Calculated properties

We ran HSE06+D3(BJ) on VSe2 (space group R3m) (at 0.5 GPa) and found that its largest on-site spin moment is 1.269 μ_B. We ran LDA on hafnium vanadium tin sulfide (HfVSn3S10) (space group P3m1) and found that its largest on-site spin moment is 1.174 μ_B. When vanadium indium oxide (VIn3O6) (space group R3) (collinear AFM, moments changing sign from one (0001) plane to the next) is calculated with HSE, the largest on-site spin moment is 1.846 μ_B. When GdAgOSe (space group P4/nmm) (+4.5% biaxial strain in the (001) plane) is calculated with mBEEF, the largest on-site spin moment is 6.822 μ_B, the ΔE vs. the undeformed cell is 33.19 meV atom⁻¹ and the mean in-plane stress (negative in compression) is 5.935 GPa. When nickel niobium germanide (NiNbGe2) (space group P4/nmm) (collinear AFM, moments changing sign from one (100) plane to the next) is calculated with r²SCAN, the largest on-site spin moment is 0.038 μ_B. In the lab, CuSO4 (CuSO4 type, Pnma) shows an ordered moment of 0.8 μB (for Cu, neutron diffraction). When CuSO4 (space group I-4) is calculated with r²SCAN, the largest on-site spin moment is 0.700 μ_B. Experiment gives unstrained NiWO4 (P2/c) an ordered moment of 2.25 μB (single crystal, for Ni, single-crystal neutron diffraction). We ran HSE on NiWO4 (space group P2/c) (-1% biaxial strain in the (010) plane) and found that its largest on-site spin moment is 1.725 μ_B and its median energy of optical transitions is 8.079 eV. When CuCoRhF6 (space group P312) is calculated with rSCAN, the largest on-site spin moment is 2.667 μ_B. Measurements on unstrained La2NiO4 (phase not stated) find an ordered moment of 1.68 μB (for Ni, neutron diffraction). When HTT La2NiO4 (biaxially strained by +2% in the (001) plane) is calculated with r²SCAN, the largest on-site spin moment is 1.670 μ_B, the ΔE vs. the undeformed cell is 7.546 meV atom⁻¹ and the mean in-plane stress (negative in compression) is 4.728 GPa. We ran rVV10+SOC on iron oxychloride (FeOCl) (space group P2/c) (same cell size and shape as FeOBr) and found that its largest on-site spin moment is 3.618 μ_B and its magnitude of the largest atomic orbital magnetic moment is 0.030 μ_B. We ran r2SCAN-L on americium dioxide (AmO2) (space group P42/mnm) and found that its largest on-site spin moment is 5.198 μ_B and its relative energy (fluorite-type polymorph taken as zero) is 139.4 meV atom⁻¹. We ran GGA-PBEsol on BiCrF6 (space group R-3) and found that its largest on-site spin moment is 2.643 μ_B. When LuVNO (space group P4/mmm) (biaxially strained by +4.5% in the (001) plane) is calculated with r²SCAN, the largest on-site spin moment is 2.431 μ_B, the ΔE vs. the undeformed cell is 56.52 meV atom⁻¹ and the mean in-plane stress (negative in compression) is 15.78 GPa. When lead manganese fluoride (PbMn2F6) (space group P-31m) is calculated with SCAN, the largest on-site spin moment is 4.613 μ_B. Experimentally, V2O3 (R-3c) at ambient pressure has an ordered moment of 1.2 μB (for V). We ran HSE on rhombohedral vanadium sesquioxide (pressurized to 3 GPa) and found that its largest on-site spin moment is 1.895 μ_B. When Eu2H3I (space group P-3m1) is calculated with M06-SX, the largest on-site spin moment is 6.791 μ_B. When Ag2MnSiS4 (space group I-42m) (120° spiral spin structure) is calculated with LDA+U, the largest on-site spin moment is 4.444 μ_B and the energy relative to the ferromagnetically initialized state is -3.660 meV per Mn atom. When BaVAs2O8 (space group C2/m) (pressurized to 15 GPa) is calculated with HSE, the largest on-site spin moment is 0.972 μ_B. We ran LDA (VWN) on GdBi2O4Cl (space group P4/mmm) (biaxially strained by -1% in the (001) plane) and found that its largest on-site spin moment is 6.897 μ_B. We ran r²SCAN on sodium chromium sulfide (Na6CrS4) (space group P63mc) (collinear AFM, moments changing sign from one (0001) plane to the next) and found that its largest on-site spin moment is 3.562 μ_B and its total energy with respect to the ferromagnetically initialized calculation is 6.15 meV per Cr atom. When cesium scandium manganese iodide (CsScMnI6) (space group P312) (biaxially strained by +1.5% in the (0001) plane) is calculated with MGGAC, the largest on-site spin moment is 4.529 μ_B. When Cs2NaVClF5 (space group I4mm) is calculated with r²SCAN, the largest on-site spin moment is 1.855 μ_B. When tin vanadium sulfide (SnV2S6) (space group C2/m) (in the ferromagnetic phase) is calculated with HSE06+D3(BJ), the largest on-site spin moment is 1.277 μ_B. When C16H28CuN2O2 (space group C2/c) (biaxially strained by -1.5% in the (100) plane) is calculated with mBEEF, the largest on-site spin moment is 0.629 μ_B.